DFT results

With r²SCAN, we obtain for Nb4TiC3 [P63/mmc, #194] (at 4 GPa) an a-axis length of 3.114 angstrom, a c-axis lattice parameter of 24.89 angstrom, a D_calc of 7.238 g/cm³, a nearest-neighbor distance averaged over all atoms of 2.290 angstrom, a d_min(Nb–first shell) of 2.162 angstrom and a longest center-to-vertex distance in the Nb coordination polyhedron of 2.233 angstrom.

With HSE, we obtain for ordered Cd0.75Zn0.25S0.75Te0.25 [P3m1, #156] (at 3 GPa) an a-axis length of 4.111 angstrom, a c-axis lattice parameter of 13.67 angstrom, a D_calc of 5.199 g/cm³, a nearest-neighbor distance averaged over all atoms of 2.478 angstrom, a d_min(Cd–first shell) of 2.491 angstrom and a longest center-to-vertex distance in the Cd coordination polyhedron of 2.767 angstrom.

Calculations on C30H36Br2N2O4 [P-1, #2] (at 1 GPa) with r2SCAN+D3(BJ) (remark: doubtful: two programs disagree under rVV10) yield an a-axis length of 4.281 angstrom, a c-axis lattice parameter of 18.11 angstrom and a change in cell volume of -6.864 %. In the lab, C30H36Br2N2O4 (P-1) shows a = 4.681, b = 8.334, c = 18.206 Å (153 K, X-ray diffraction, on the paper's own axes).

With HSE, we obtain for AgNaIn2Te4 [I-42m, #121] an a-axis length of 6.415 angstrom, a c-axis lattice parameter of 14.02 angstrom, a D_calc of 5.013 g/cm³ and a nearest-neighbor distance averaged over all atoms of 2.844 angstrom.

Calculations on Rb2LiAsF6 [Fm-3m] with HSE yield an a-axis length of 8.435 angstrom, a D_calc of 4.060 g/cm³, a nearest-neighbor distance averaged over all atoms of 2.255 angstrom, a d_min(As–first shell) of 2.061 angstrom and a longest center-to-vertex distance in the As coordination polyhedron of 2.061 angstrom.

With HSE, we obtain for CsTaAs2O8 [C2/m, #12] (-0.5% biaxial strain in the (010) plane) an a-axis length of 8.923 angstrom, a b-axis length of 5.468 angstrom, a c-axis lattice parameter of 9.095 angstrom, a D_calc of 4.436 g/cm³, a nearest-neighbor distance averaged over all atoms of 1.820 angstrom and a d_min(As–first shell) of 1.631 angstrom.

Calculations on C15 TaCo2 [Fd-3m, #227] with r²SCAN yield an a-axis length of 6.756 angstrom, a D_calc of 12.87 g/cm³ and a nearest-neighbor distance averaged over all atoms of 2.526 angstrom. As measured, it has a = 6.752 Å (C15). As measured, TaCo2 (α, MgZn2 type, P63/mmc) has a density of 12.73 g/cm³ (X-ray density, X-ray diffraction).

With r2SCAN+rVV10, we obtain for PbS [Cmcm] (at 4 GPa) an a-axis length of 4.035 angstrom, a b-axis length of 11.27 angstrom, a c-axis lattice parameter of 4.208 angstrom, a D_calc of 8.307 g/cm³, a nearest-neighbor distance averaged over all atoms of 2.670 angstrom and a d_min(Pb–first shell) of 2.670 angstrom. Measurements on PbS (galena, Fm-3m) at ambient pressure find a density of 7.6 g/cm³.

Calculations on Ti3HfCN3 [P4/mmm, #123] (+1.5% uniaxial strain along [110]) with r²SCAN yield an a-axis length of 4.358 angstrom, a c-axis lattice parameter of 4.366 angstrom, a D_calc of 7.534 g/cm³, a nearest-neighbor distance averaged over all atoms of 2.179 angstrom, a d_min(Hf–first shell) of 2.179 angstrom and a longest center-to-vertex distance in the Hf coordination polyhedron of 2.183 angstrom.

With r²SCAN, we obtain for ordered In0.5Ga0.5S0.5Se0.5 [Pmn21, #31] (-1% biaxial strain in the (001) plane) an a-axis length of 3.826 angstrom, a b-axis length of 4.846 angstrom, a c-axis lattice parameter of 10.36 angstrom, a D_calc of 5.112 g/cm³, a nearest-neighbor distance averaged over all atoms of 2.439 angstrom and a d_min(S–first shell) of 2.380 angstrom.

With r²SCAN, we obtain for CaRuCuSi2 [F222, #22] (I-4m2 order) an a-axis length of 5.676 angstrom, a b-axis length of 5.677 angstrom, a c-axis lattice parameter of 10.12 angstrom, a D_calc of 5.313 g/cm³ and a nearest-neighbor distance averaged over all atoms of 2.525 angstrom.

Calculations on Zr3Se [Cmcm] (+3% uniaxial strain along [010]) with r²SCAN yield an a-axis length of 3.679 angstrom, a b-axis length of 10.63 angstrom, a c-axis lattice parameter of 8.637 angstrom, a D_calc of 6.936 g/cm³, a nearest-neighbor distance averaged over all atoms of 2.798 angstrom and a d_min(Se–first shell) of 2.758 angstrom.

Calculations on Li2ReO3 [R-3c, #167] with GGA-PBEsol (remark: not the ground state) yield an a-axis length of 4.915 angstrom, a c-axis lattice parameter of 14.90 angstrom, a D_calc of 7.931 g/cm³ and a nearest-neighbor distance averaged over all atoms of 2.034 angstrom. When it is measured, a = 4.971, c = 14.788 Å (neutron powder diffraction).

Calculations on ZnCuMo2O8 [P-1, #2] with r²SCAN yield an a-axis length of 4.741 angstrom, a b-axis length of 5.994 angstrom, a c-axis lattice parameter of 6.117 angstrom, a D_calc of 5.396 g/cm³, a nearest-neighbor distance averaged over all atoms of 1.831 angstrom and a d_min(O–first shell) of 1.750 angstrom.

With r²SCAN, we obtain for Sc3Te2S2 [C2/m, #12] an a-axis length of 12.69 angstrom, a b-axis length of 3.812 angstrom, a c-axis lattice parameter of 6.987 angstrom, a D_calc of 4.508 g/cm³, a nearest-neighbor distance averaged over all atoms of 2.702 angstrom and a conventional unit-cell parameter β of 98.28 deg.

With r²SCAN, we obtain for Ni3In2Te2 [C2/m, #12] an a-axis length of 12.29 angstrom, a b-axis length of 3.952 angstrom, a c-axis lattice parameter of 6.410 angstrom, a D_calc of 8.081 g/cm³, a nearest-neighbor distance averaged over all atoms of 2.545 angstrom and a conventional unit-cell parameter β of 119.2 deg.